DFT results

According to r2SCAN+D3(BJ), triclinic C₅₂H₃₂N₆ in P1̄ (remark: doubtful: the cell isn't fully relaxed) has a mean atomic volume of 10.0 Å^3/atom. In experiments on it, the volume is 10.63 Å³/atom (295 K, diffraction). At the MS-PBEl level, CaAuAs in P-6m2 shows a mean atomic volume of 23.2 Å^3/atom. At the DFT-r2SCAN level, SrAg2Ga3 in P6/mmm shows a mean atomic volume of 20.1 Å^3/atom. According to DFT-PBEsol, orthorhombic Pt₆Ag₂Zn in Fmmm has a mean atomic volume of 15.1 Å^3/atom. At the EAM (force field) level, monoclinic Co₂Pt₅Ni₅ in C2/m shows a mean atomic volume of 12.3 Å^3/atom. According to WC, monoclinic LuS₂ in C2/m has a mean atomic volume of 20.9 Å^3/atom. According to DFT-r2SCAN, tetragonal SrAg₄ in I4/mmm has a mean atomic volume of 23.3 Å^3/atom. According to rev-vdW-DF2, triclinic InBrI₂ in P1̄ (under an applied pressure of 4 GPa) has a mean atomic volume of 31.7 Å^3/atom. At the HSE06+D3 level, monoclinic C₁₂H₁₄N₂O₂S₄ in P2₁/c shows a mean atomic volume of 11.2 Å^3/atom. Measurements on it find a volume of 11.36 Å³/atom (296 K, diffraction). At the PET-OMat-S (machine-learned potential) level, orthorhombic LaCoH₅ in Immm (under an applied pressure of 2 GPa) shows a mean atomic volume of 8.6 Å^3/atom. According to DFT-HSE06, orthorhombic Cu₃Ti in Pmmn has a mean atomic volume of 12.9 Å^3/atom. At the DFT-r2SCAN level, MoTa2Se4 in C2/m shows a mean atomic volume of 19.3 Å^3/atom. At the DFT-PBEsol level, tetragonal Ta₅AgIn₄ in P4/mmm (under an applied pressure of 8 GPa) shows a mean atomic volume of 17.7 Å^3/atom. According to DFT-HSE06, orthorhombic bismuth tungsten oxide in Aea2 (-2% (100) biaxial strain) has a mean atomic volume of 13.7 Å^3/atom. Experiment gives unstrained Bi2WO6 (Pca21) a volume of 13.55 Å³/atom (diffraction). At the rVV10 level, monoclinic C₈H₄N₂ in P2₁/c shows a mean atomic volume of 10.9 Å^3/atom. In experiments on it, the volume is 11.77 Å³/atom (293 K, diffraction). According to DFT-PBEsol, Fe3Co6Ni2Pd4 in Cm (Cm order with 67% unlike pairs) has a mean atomic volume of 11.9 Å^3/atom.